Computed values

Crystal, Space group, Case, Functional, Remark, Result, measured
CaCdF4, P4/mmm, on the lattice of CaMgF4, GW (G₀W₀@PBE), -, calculated band-gap energy 7.5 eV, -
Ti3SiO8, Pm, -, GLLB-SC, -, calculated band-gap energy 4.9 eV, -
PdPt3Ge2Si2, Pm, -2.4% biaxial strain in the (001) plane, DFT (PBE), -, density of states N(E) averaged over approximately EF ± 0.2 eV 0.285 states/eV per atom; strain energy Es 12.99 meV atom⁻¹; mean in-plane stress (negative in compression) -5.250 GPa, -
HgGeO3, R32, -3% biaxial strain in the (0001) plane, PBE+D3(BJ), doubtful, density of states N(E) averaged over approximately EF ± 0.2 eV 0.033 states/eV per atom, -
Pb7Ge3Sn4, R3m, at 1.5 GPa, DFT-LDA, -, atomic volume 32 A^3/atom, -
CsKCl2, R-3m, "+1% biaxial strain in the (0001) plane, other dimensions held", GW (G₀W₀@PBE), -, calculated smallest valence-to-conduction band gap at the same k-point 7.622 eV, -
ZrAgSiAs, P4/nmm, -, DFT-LDA, doubtful: it includes the strain energy of another functional's geometry, formation energy from the elements -0.6 eV/atom, -
InAlO3, P63/mmc, +1% uniaxial strain along [0001], r2SCAN meta-GGA, -, calculated smallest valence-to-conduction band gap at the same k-point 3.276 eV, -
Sc5Al2N7, R-3m, +4.5% uniaxial strain along [11-20], PET-OMAD-S+D3(BJ) (machine-learned potential), -, atomic volume 10 A^3/atom, -
HfTiZr2O8, I-42m, +3% biaxial strain in the (100) plane, PET-OMAD-S+D3(BJ) (machine-learned potential), -, atomic volume 11 A^3/atom, -
PdNi3GeSi3, Pm, -, PET-OMAD-S (machine-learned potential), -, atomic volume 13 A^3/atom, -
Pb2BiVO6, P4/mmm, -, PBE+rVV10L+U, not the ground state, calculated band-gap energy 0.0 eV, -
Al2Ga2P2AsSb, Cm, -1% biaxial strain in the (100) plane, GFN1-xTB (tight binding), -, strain energy Es 2.065 meV atom⁻¹; mean in-plane stress (negative in compression) -1.455 GPa, -
AlB2N3, Cm, at 6 GPa, HSE06@PBE, -, calculated smallest valence-to-conduction band gap at the same k-point 4.740 eV, -
In4Ga4Se6TeS, Amm2, -1% uniaxial strain along [010], DFT (PBE), -, "density of states N(E) averaged over approximately EF ± 0.4 eV 0.053 states/eV per atom; strain energy Es 0.273 meV atom⁻¹; σ (uniaxial, tension positive) -0.304 GPa", -
W2Te3S, -, "2D sheet, -1.5% biaxial strain in its plane", HSE06 hybrid DFT, -, calculated band-gap energy 1.8 eV, -
MgTiO3, P4mm, at 2.5 GPa, DFT-LDA, -, atomic volume 11 A^3/atom, MgTiO3 (R-3) at ambient pressure: volume = 10.26 Å³/atom (diffraction)
GaSBr, Pmmn, "-3.6% uniaxial strain along [010], other dimensions held", PBE+D3(BJ), -, ⟨dNN⟩ 2.467 Å; minimum first-shell distance around S 2.428 Å; longest S bond length in the first coordination shell 2.453 Å, -
Ba2TiNbO6, P4/mmm, -, DFT (PBE), -, volumetric mass density 6.229 g/cm^3; ⟨dNN⟩ 2.198 Å; a-axis length 4.086 Å; c lattice constant 8.167 Å; mean bond length between the Ti site and its 6 nearest neighbours 2.045 Å, -
MnPdPtNi, Pmmm, -, DFT (PBE), doubtful, magnetization M 1.2 μB per atom, -
fluorite-type PbF2, -, -, PET-OMat-S (machine-learned potential), -, atomic volume 18 A^3/atom, volume = 18.02 Å³/atom (diffraction)
Sc2InN3, Immm, -1% uniaxial strain along [010], DFT (PBE), -, "strain energy Es 0.983 meV atom⁻¹; σ (uniaxial, tension positive) -2.525 GPa", -
Ti2Au3In3, Amm2, at 4.5 GPa, DFT (PBEsol), -, longest In bond length in the first coordination shell 3.072 Å; (V − V0)/V0 -3.420 %, -
SrCaCr2Bi4, P4mm, -, SevenNet-0 (machine-learned potential), not the ground state, Voigt–Reuss–Hill shear modulus 12.11 GPa; polycrystalline Young's modulus (Hill) 32.23 GPa; C11 53.38 GPa; C12 36.91 GPa; C13 21.86 GPa; C33 34.30 GPa, -
InScNAs, P3m1, on the lattice of InGaNAs, WC, -, density of states N(E) averaged over approximately EF ± 0.2 eV 0.375 states/eV per atom, -
Cs2CdSe2O6, R-3m, +0.75% biaxial strain in the (10-10) plane, HSE06@PBE, -, calculated smallest valence-to-conduction band gap at the same k-point 5.737 eV, -
ScNb2VB4, Pm, -, revPBE, -, density of states N(E) averaged over approximately EF ± 0.4 eV 0.454 states/eV per atom, -
Al3SbAs2, I-4m2, -, DFT (PBEsol), -, reciprocal of the direction-averaged inverse hole effective mass 0.206 m_e; Voigt–Reuss–Hill shear modulus 35.20 GPa; polycrystalline Young's modulus (Hill) 89.46 GPa; C11 119.2 GPa; C12 27.49 GPa, -
B2 LiPd, -, -, DFT (PBEsol), -, formation energy from the elements -0.4 eV/atom, -
Sr2TiSnO6, Pmm2, -, PW91, -, me* 1.17 m_e, -
Mg3CdTe4, P-43m, +3.38% shear strain between [001] and [110], PBE+D3(BJ), -, calculated band-gap energy 1.7 eV, "Mg3CdTe4 (alloy, F-43m): band gap = 2.8 eV (film)"
RuCo2NiSi8, R3m, -, DFT (PBEsol), -, atomic volume 13 A^3/atom, -